DFT results

## BeCo23O24 (No. 1)
r2SCAN+U results
shear modulus: 37 GPa
Young modulus: 103 GPa

## Li2BaO2 (No. 127)
HSE06 results
theoretical energy band gap: 3.82 eV

## ZrGa2Al (No. 139)
r2SCAN results
shear modulus: 85 GPa
Young modulus: 203 GPa

## Sr4La12Ni16Sn29Sb3 (No. 35)
r2SCAN results
cell volume per atom: 23.8 Å3/atom

## HgBe2Te3 (No. 119)
r2SCAN+rVV10 results
shear modulus: 27 GPa
Young modulus: 70 GPa

## NaBC (No. 194)
G0W0@r2SCAN results
theoretical direct bandgap E_g,dir (G0W0 with SOC): 2.10 eV
theoretical G0W0+SOC direct–fundamental gap difference: 0.13 eV

## LiSr4BiTe3 (Pnma), (100) surface
r2SCAN+rVV10 results
specific surface energy: 0.57 J m-2

## cubic SnWO4
PBEsol results
total magnetic moment per atom: 0.00 Bohr magnetons per atom

## HgBe2Se3 (No. 9)
r2SCAN+rVV10 results
volumetric mass density: 6.20 g/cm^3
E_compound − E_competing phases: 45 meV/atom
cohesive energy E_c: 3.43 eV per atom

## ScMoGe (Pnma)
r2SCAN results
shear modulus: 85 GPa
Young modulus: 213 GPa

## NaLiSc2Hf4S12 (No. 12)
r2SCAN results
E_form: -1.90 eV per atom

## LaAlSi2S6 (0001) (No. 146)
r2SCAN results
specific surface energy: 0.03 J m-2

## TiNb4Si2Sb (No. 140)
r2SCAN results
volumetric mass density: 7.35 g/cm^3
cohesive energy E_c: 5.97 eV per atom
DOS at E_F: 0.455 per eV per atom

## Ba2Nb5O9 (No. 123)
r2SCAN results
E_form: -2.83 eV per atom

## Na2Ca2Y3Bi4Se2 (R-3m), no spin
r2SCAN+rVV10 results
volumetric mass density: 5.98 g/cm^3
cohesive energy E_c: 3.96 eV per atom
DOS at E_F: 0.183 per eV per atom

## L12 MnPt3, neutral platinum-site vacancy
r2SCAN results
net magnetic moment of the vacancy supercell relative to the pristine supercell: -0.82 Bohr magnetons

## Ag6Mn5FeF36 (No. 2)
r2SCAN+U results
remark: the magnetic order is undecided
largest site-resolved magnetic moment: 3.96 Bohr magnetons
spontaneous magnetization: 0.25 T
magnitude of the spin polarization at the Fermi level: 100 %
ferromagnetic stabilization energy relative to the lowest competing magnetic order: -39 meV per magnetic atom

## chalcopyrite-type CuInTe2
HSE06+D3 results
theoretical energy band gap: 1.21 eV
measured: band gap 0.95 eV

## Ir3CuGa6 (10-10) (No. 156)
r2SCAN results
specific surface energy: 1.21 J m-2

## AlAmN2 (Fdd2)
r2SCAN results
total magnetic moment per atom: 1.50 Bohr magnetons per atom

## NiCuSb2 (No. 58)
r2SCAN results
volumetric mass density: 8.36 g/cm^3
E_compound − E_competing phases: 47 meV/atom
cohesive energy E_c: 3.51 eV per atom
DOS at E_F: 0.48 per eV per atom

## BeZrN2 (P3m1), (11-21) surface
r2SCAN results
specific surface energy: 1.54 J m-2

## BiMg2O2(AsO4) (Pnma)
r2SCAN results
total magnetic moment per atom: 0.00 Bohr magnetons per atom

## Na2PtCuSn2 (0 1 1) (No. 14)
r2SCAN results
remark: on (011), C next to Pt, O to Cu, Na and Sn
r2SCAN CO2(g) dissociative chemisorption barrier: 0.10 eV
CO2 dissociation barrier relative to the adsorbed molecule at the r2SCAN level: 1.06 eV
r2SCAN saddle-point energy for CO2 dissociation: 0.10 eV
r2SCAN energy of CO2 fragments coadsorbed on neighboring sites: -0.57 eV

## Ta4Mo2Ni16Ge7 (No. 139)
r2SCAN results
shear modulus: 85 GPa
Young modulus: 225 GPa

## claudetite II (As2O3) (No. 14)
r2SCAN results
cell volume per atom: 16.3 Å3/atom
measured: volume 15.30 Å³/atom (diffraction)

## Pt4Te7 (No. 156)
r2SCAN+rVV10 results
total magnetic moment per atom: 0.00 Bohr magnetons per atom

## Ca2Cu6P5 (No. 139)
r2SCAN results
total magnetic moment per atom: 0.00 Bohr magnetons per atom

## KSnCl3 (P212121)
r2SCAN+rVV10 results
self-trapped hole (STH) binding energy: 0.85 eV
position of the hole polaron level relative to the valence band edge: 2.19 eV

## Gd2Ti2O7 pyrochlore
HSE06 results
total magnetic moment per atom: 0.00 Bohr magnetons per atom

## SrAu4Zn2 (1 1 0) (No. 139)
r2SCAN results
specific surface energy: 0.72 J m-2

## NaCaC3 (No. 199)
r2SCAN results
volumetric mass density: 2.11 g/cm^3
cohesive energy E_c: 5.17 eV per atom